Computed values

Formula	Symmetry	System	Theory	Remark	Result	expt.
Mo2CrPdN	P4/mmm	-	MACE-MPA-0 (machine-learned potential)	-	c44 87.01 GPa; polycrystalline Poisson's ratio ν (Hill average) 0.345; longitudinal wave velocity of the polycrystalline aggregate 6.213 km/s; polycrystalline transverse sound velocity 3.024 km/s; Debye temperature from elastic wave velocities 427.8 K	-
Be3Hg2Se3Te2	No. 8	+2% uniaxial strain along [010], other dimensions held	r2SCAN	-	theoretical smallest direct gap 0.962 eV	-
BTe	Fmm2	-	HSE06+D3	doubtful: two programs disagree under rev-vdW-DF2	theoretical E_gap 2.0 eV	-
Ir6PdPtSi4	No. 6	-	r2SCAN	-	average volume per atom 14 Å³/atom	-
Gd2MoO6	I-42m	at 8 GPa	PET-OMat-S (machine-learned potential)	-	average volume per atom 14 Å³/atom	-
CdAg6Ge	No. 123	-	PET-OMat-S (machine-learned potential)	-	formation energy from the elements 0.0 eV/atom	-
Ni2Pt2CoFe	No. 187	at 4 GPa	PBEsol	-	a-axis lattice constant 4.035 Å; c 5.165 Å; D_calc 14.19 g/cm³; average nearest-neighbor distance ⟨d_NN⟩ 2.410 Å; d_min(Ni–first shell) 2.329 Å; largest Ni–ligand distance in the first coordination shell 2.666 Å	-
ordered Zn0.375Cd0.625S	No. 6	-	TM	doubtful: it includes the strain energy of another functional's geometry	formation energy from the elements -0.6 eV/atom	-
VRhAu	I4mm	-	N12	-	average volume per atom 15 Å³/atom	-
PtRh3Al4	Im-3m	-	LDA	-	average DOS within approximately ±0.2 eV of the Fermi level 0.525 states/eV per atom	-
carbon bisulfide	No. 64	-	DD-r2SCANH	-	lowest photon energy hν with α ≥ 10 μm⁻¹ 5.883 eV; reflectance at 589 nm 10.27 %; RI at 589 nm 1.943; extinction coefficient k at 589 nm 0.000; RI at 193 nm 3.303; extinction coefficient k at 193 nm 2.015	-
ordered Zn0.5Hg0.5AsP	No. 1	C2 order with 67% unlike pairs	PBEsol	-	average DOS within approximately ±0.4 eV of the Fermi level 0.076 states/eV per atom	-
Mg7S2Se2Te3	No. 160	-2.25% biaxial strain in the (11-20) plane, other dimensions held	PBEsol	-	energy relative to the unstrained structure 9.275 meV per atom; average in-plane stress (tensile positive) -2.424 GPa	-
Al3Cu2Pd	No. 123	+1.6% biaxial strain in the (001) plane, other dimensions held	HSE06	-	average DOS within approximately ±0.2 eV of the Fermi level 0.181 states/eV per atom	-
Al3Cu8CoTi4	No. 123	-1.6% biaxial strain in the (001) plane	r2SCAN	-	average DOS within approximately ±0.4 eV of the Fermi level 0.556 states/eV per atom; spin polarization ratio near the Fermi energy 0.29 %; maximum local spin moment 1.813 μ_B	-
Pb3GeS3Se	No. 160	on the lattice of Pb3SnS3Se	PBEsol	-	m_e* 0.16 m0	-
Cu5Ni2Ru	No. 12	-	SCAN	-	net spin moment 0.3 μ_B/atom	-
C16H14IN3O2	No. 1	-	vdW-DF-cx	doubtful	hole eff. mass (directional harmonic avg.) 5.804 m0	-
orthorhombic strontium tin oxide	No. 62	+1.8% shear strain between [001] and [010]	LDA	-	m_e* 0.39 m0	-
hanawaltite (Hg7O3Cl2)	-	+2% biaxial strain in the (001) plane	r2SCAN	-	average volume per atom 23 Å³/atom	unstrained Hg7O3Cl2 (Pbcm): volume 22.02 Å³/atom (diffraction)
Zn4TaSc	No. 186	-	HISS	-	average volume per atom 16 Å³/atom	-
Na6PO5Br	No. 216	-	PBEsol	-	frequency of the lowest Γ-point optical mode (negative values denote imaginary frequencies) -35.83 1/cm	-
ordered TaW4.5Mo0.5	No. 164	-1.6% biaxial strain in the (11-20) plane	PBEsol	-	average volume per atom 16 Å³/atom	-
Ag5Cu	No. 65	+1.5% biaxial strain in the (001) plane	r2SCAN	-	average volume per atom 16 Å³/atom	-
MnCo2Mg3	P4/mmm	on the lattice of MnCo2Tl3	r2SCAN	-	bulk modulus K 35 GPa	-
TaPt2Te6	No. 12	-	LDA	-	average DOS within approximately ±0.2 eV of the Fermi level 0.644 states/eV per atom	-
Nb2PtNi3	Pmm2	-	SCAN	-	average DOS within approximately ±0.2 eV of the Fermi level 0.665 states/eV per atom	-
B2 rhodium aluminide	No. 221	+2% biaxial strain in the (110) plane, other dimensions held	HSE06	-	theoretical E_gap 0.0 eV	-
C14H12N2O4	No. 2	-1.6% biaxial strain in the (001) plane	PET-OMAD-S+D3(BJ) (machine-learned potential)	-	energy relative to the unstrained structure 0.226 meV per atom; average in-plane stress (tensile positive) -0.198 GPa	-
PbSn4SiN2	No. 10	-	HISS	-	average DOS within approximately ±0.2 eV of the Fermi level 0.337 states/eV per atom	-
NbB2	P63/mmc	-	PBEsol	-	average DOS within approximately ±0.4 eV of the Fermi level 0.121 states/eV per atom; Hill Young's modulus E_H 538.9 GPa; c11 548.5 GPa; c13 141.3 GPa; c33 626.5 GPa; c44 245.0 GPa	NbB2 (ε, AlB2 type, P6/mmm): Young's modulus 637 GPa
Ti2W2N3	I4/mmm	-	SOGGA	-	average DOS within approximately ±0.2 eV of the Fermi level 0.344 states/eV per atom	-